AlInGa2O6 [R3, #146] / PBEsol+D3(BJ) / calculated E_gap 2.68 eV
Pb3O4 [P42/mbc] / GGA-PBEsol / reciprocal of the direction-averaged inverse hole effective mass 1.075 m₀
Ti5SnN6 [C2/m, #12], neutral point defect Va_{Ti} (site 3 of 3), supercell size: 24 atoms / GGA-PBEsol / electronic DOS in a window of about ±0.4 eV centered on the Fermi energy 0.369 states/eV per atom
Li2AgCd [F-43m], (100) surface, 11.4 Å film / GGA-PBEsol / E_surf 0.80 J m⁻²
CsCdF3 [R-3m, #166], point defect Sr_{Cs}, +3% biaxial strain in the (111) plane (indexed on the ordered cell), 1 in 8 / revPBE (remark: doubtful) / total spin moment per cell 0.000 μB / highest spin moment of any atom 0.000 μB
ordered InSb0.4As0.6 [C2, #5] / GGA-PBEsol / unit cell dimension a 13.95 Å / lattice parameter b 6.286 Å / lattice parameter c 9.866 Å / density ρ 5.635 g/cm3 / average nearest-neighbor distance ⟨dNN⟩ 2.678 Å / average distance d_avg from Sb to the 4 nearest atoms 2.810 Å
K2Au3, (100) slab, ≈7 Å thick, Au → Cu substitution at the outermost Au sites / GGA-PBEsol / vacuum work function 2.69 eV
ordered CdSe0.5S0.5 [P-4m2, #115] / r2SCAN meta-GGA / G_Hill 16.05 GPa / polycrystalline Young's modulus (Hill) 43.97 GPa / CdSe–CdS mixing energy (F-43m endmembers as reference) 5.687 meV/atom / νH 0.370 / isotropic aggregate VP 3.890 km s⁻¹ / S-wave velocity of the polycrystalline material 1.770 km s⁻¹
ordered Ge0.375Si0.625 [Pm, #6], point defect As_{Si} (site 1 of 5), doped with 20% arsenic / GGA-PBEsol / unit cell dimension a 6.861 Å / lattice parameter b 3.910 Å / lattice parameter c 6.808 Å / average nearest-neighbor distance at the 4-coordinate dopant site 2.476 Å / volumetric strain based on volume per atom 2.098 %
CoCu [C2/m, #12], (100) face, 4.0 Å thick film / GGA-PBEsol / E_surf 1.96 J m⁻²
ZnSnO3 [R32], neutral Sn vacancy, 40-atom cell / WC / total spin moment per cell 4 μB / highest spin moment of any atom 0.347 μB
sudburyite (PdSb) [P63/mmc] / MACE-MPA-0 (machine-learned potential) / average volume per atom 21.1 Å³/atom; vs experiment: volume = 20.10 Å³/atom (diffraction)